Simulation summary

When AlN (aluminum nitride) (No. 225) is calculated with DFT (PBEsol), the average volume per atom is 8.3 Å^3/atom. Experiment gives AlN (P63mc) a volume of 10.43 Å³/atom (diffraction).
We ran HSE06 hybrid DFT on tetragonal Ag2CdI4 (No. 121) and found that its average volume per atom is 39.9 Å^3/atom.
We ran r2SCAN+rVV10+SOC on Rb2ZrClI4Br (I4mm) and found that its average volume per atom is 38.4 Å^3/atom.
We ran GFN1-xTB (tight binding) on Ga3Al4P6Sb (R3m) and found that its average volume per atom is 22.4 Å^3/atom.
When Zn3Cd3SeTe5 (No. 156) (at 1 GPa) is calculated with DFT (PBEsol), the average volume per atom is 29.4 Å^3/atom.
We ran PET-OMat-S (machine-learned potential) on TaTi2Mo9 intermetallic (No. 71) and found that its average volume per atom is 15.9 Å^3/atom.
We ran DFT (PBEsol) on In6P5N (No. 21) and found that its average volume per atom is 23.4 Å^3/atom.
When YNiO3 (yttrium nickel oxide) (No. 167) is calculated with PET-OMat-S (machine-learned potential), the average volume per atom is 10.8 Å^3/atom.
We ran r2SCAN+rVV10 on Co2N (Pnnm) and found that its average volume per atom is 8.8 Å^3/atom. Experiment gives it a volume of 9.52 Å³/atom (diffraction).
When chalcopyrite SnZnAs2 (uniaxial strain ∥ [001]: -1.6%) is calculated with r2SCAN meta-GGA, the average volume per atom is 25.2 Å^3/atom. In experiments on unstrained SnZnAs2 (I-42d), the volume is 25.04 Å³/atom (diffraction).
When SrSnS2 (strontium tin sulfide) (No. 8) is calculated with DFT-LDA, the average volume per atom is 24.9 Å^3/atom.
When MgZnS2 (magnesium zinc sulfide) (No. 8) is calculated with DFT (PBEsol), the average volume per atom is 20.8 Å^3/atom.
We ran PET-OMat-S (machine-learned potential) on NbRuNiAl intermetallic (No. 216) and found that its average volume per atom is 14.3 Å^3/atom.
We ran DFT (PBEsol) on ScIn2N3 (scandium indium nitride) (No. 164) ((0001)-plane biaxial strain: -1%) and found that its average volume per atom is 11.9 Å^3/atom.
We ran HISS on SnGe12Si3 (P3m1) (-1.5% biaxial strain in the (0001) plane) and found that its average volume per atom is 22.0 Å^3/atom.
When InGaSTe (Pm) (-2% biaxial strain in the (001) plane) is calculated with DFT (PBEsol), the average volume per atom is 25.0 Å^3/atom.
When Cu3Zr2TiN6 (copper zirconium titanium nitride) (No. 12) is calculated with DFT (PBEsol), the average volume per atom is 10.7 Å^3/atom.
We ran WC on rutile SnO2 (P42/mnm) (-0.75% biaxial strain in the (100) plane) and found that its average volume per atom is 12.1 Å^3/atom. Experiment gives unstrained SnO2 (P42/mnm) a volume of 11.92 Å³/atom (diffraction).
When LiYS2 (lithium yttrium sulfide) (No. 141) is calculated with r2SCAN meta-GGA, the average volume per atom is 20.5 Å^3/atom.
When LuBa2PO6 (No. 225) ((001)-plane biaxial strain: +1.6%) is calculated with HSE06 hybrid DFT, the average volume per atom is 12.8 Å^3/atom.
We ran MACE-MPA-0 (machine-learned potential) on ScAlO3 (P21/m) (-1.5% biaxial strain in the (100) plane) and found that its average volume per atom is 12.0 Å^3/atom. Measurements on unstrained ScAlO3 (Pnma) find a volume of 9.30 Å³/atom (293 K, diffraction).
We ran optB86b-vdW on MgIrZn2 intermetallic (No. 139) and found that its average volume per atom is 14.5 Å^3/atom.
When InScO2 (indium scandium oxide) (No. 166) is calculated with SevenNet-l3i5 (machine-learned potential), the average volume per atom is 16.0 Å^3/atom.
We ran r2SCAN meta-GGA on TiTlAu2AgS4 (No. 111) and found that its average volume per atom is 25.2 Å^3/atom.